First-principles data

Crystal  Space group  Case  Functional  Mean atomic volume [Å³ per atom]  measured
Bi4Te3SSe2  Pm  -3% uniaxial strain along [001]  PBE+D3(BJ)  30.0  -
TiRuO₃  R3c, rhombohedral  at 10 GPa  DFT (PBEsol)  9.6  -
FeAl  Pm3̄m, cubic  +1% uniaxial strain along [001]  DFT (PBE)  11.9  unstrained FeAl (Pm-3m): volume 12.32 Å³/atom (diffraction)
Sc₃SbSe₃Te₃  Pm, monoclinic  -  PBE+D3(BJ)  26.9  -
ordered TiSi₀.₅Ge₀.₅N₂O  P1, triclinic  +0.5% biaxial strain in the (001) plane  MACE-MPA-0 (machine-learned potential)  15.3  -
ordered Hf₀.₅Zr₀.₅S₁.₅Se₀.₅  P3m1, trigonal  +3.6% biaxial strain in the (0001) plane  MACE-MPA-0+D3(BJ) (machine-learned potential)  23.7  -
ordered AlAs₀.₈Sb₀.₂  R3m, rhombohedral  +1.6% uniaxial strain along [0001]  GFN1-xTB (tight binding)  22.6  -
Pt₂NiZn  C2/m, monoclinic  -  PET-OMat-S (machine-learned potential)  14.1  -
CoNi₄Si₁₀  Immm, orthorhombic  -2.4% biaxial strain in the (001) plane  DFT (PBEsol)  12.5  -
Er₃Co₁₃Al₂  R3̄m, rhombohedral  -  DFT (PBE)  13.7  -
CuGe2N3  Cmc21  -2.4% biaxial strain in the (001) plane  PET-MAD-S 1.6 (machine-learned potential)  10.8  -
TiPt₃SSe₇  Pm, monoclinic  at 4 GPa  PBE+D3(BJ)  18.8  -
CsOs₂S₆  Fd3̄m, cubic  -  PET-OMat-S (machine-learned potential)  25.3  -
PdRuOs₄  Cmme, orthorhombic  -  DFT (PBE)  14.9  -
MnP-type IrSi  -  -  SevenNet-l3i5 (machine-learned potential)  14.3  volume 13.99 Å³/atom (diffraction)
LiCd₂Al₂  P4/nmm, tetragonal  -  DFT (PBEsol)  20.9  -